Simulation summary

We ran r2SCAN meta-GGA on MgCd3Hg2S6 (space group P3m1, trigonal) (+1.6% strain along the [11-20] axis, no transverse cell relaxation) and found that its lowest optical phonon at the zone centre (negative if imaginary) is 20.98 cm⁻¹.

When Y2HfAs3 (space group P-3m1) (on the lattice of Y2HfP3) is calculated with LDA (VWN), the density of states within about 0.2 eV of the Fermi level is 0.275 states/eV per atom.

When B2 RuAl (space group Pm-3m, cubic) is calculated with DFT (PBEsol), the phonon-limited resistivity at 300 K is 6.6 μΩ cm. In experiments on it, the resistivity is 14.3 μΩ cm (polycrystal, 300 K, van der Pauw).

We ran PET-OMAD-S (machine-learned potential) on NbPtCu (space group P-6m2, hexagonal) and found that its lowest optical phonon at the zone centre (negative if imaginary) is 85.21 cm⁻¹.